compound, symmetry, system, method, calculated energy gap [eV], measured
rock-salt rubidium iodide, Fm-3m, -, HSE06@PBE, 4.8, band gap 6.2 eV (at an uncertain temperature)
KYS₂, R-3m, -, WC, 2.1, "KYS2 (R-3m): band gap 4.01 eV (doped, band edge in photoluminescence excitation)"
B2NAs, P-4m2, -3% uniaxial strain along [110], r²SCAN, 0.0, -
cubic BAs, F-43m, -1.5% biaxial strain in the (001) plane, GW (G0W0@PBE), 1.5, unstrained BAs (F-43m): band gap 1.8 eV (approximate value)